DFT results

1. ZrTiSe₄, sheet: AM05 calculated energy band gap 0.00 eV
2. Bi₂Sb₂SeTe₅ (space group #8): HSE06@PBE calculated energy band gap 0.27 eV
3. KLiTe (space group #129), +3% (001) biaxial strain, out-of-plane dimension fixed: HSEsol calculated energy band gap 3.08 eV
4. KLaC2O6 (space group Cm), -1.5% biaxial strain in the (001) plane: AM05 calculated energy band gap 3.99 eV
5. AlB₅N₆ (space group #189), under 1 GPa: GFN1-xTB (tight binding) calculated energy band gap 2.29 eV
6. ZrTiS₆, sheet, in-plane ε_xx = ε_yy = +3%: HSE calculated energy band gap 1.64 eV
7. NiCu₄ (space group #166), +2.4% strain applied along the [0001] axis: SCAN calculated energy band gap 0.00 eV; vs lab value: unstrained Cu0.8Ni0.2 (alloy): band gap = 0 eV (metallic, no gap)
8. Rb₃InO₂ (space group #167): HSE03 calculated energy band gap 0.42 eV
9. Ga₂B₂N₃As (space group #25): DFT-LDA calculated energy band gap 0.99 eV
10. NiO (space group #166), shear strain of +1.8% between the [1-100] and [0001] directions: vdW-DF (remark: doubtful: the k-points may have missed a band edge, or a crossing of bands) calculated energy band gap 0.99 eV; vs lab value: unstrained NiO (R-3m): band gap = 3.5 eV (4 K, optical reflectivity)
11. 1T-HfSe2 (space group P-3m1): GW (G0W0@PBE) calculated energy band gap 1.26 eV; vs lab value: band gap = 1.13 eV (CdI2 type, indirect, optical absorption)
12. Pb₄SnSe₅ (space group #139): HSE (remark: doubtful: the k-points may have missed a band edge, or a crossing of bands) calculated energy band gap 0.37 eV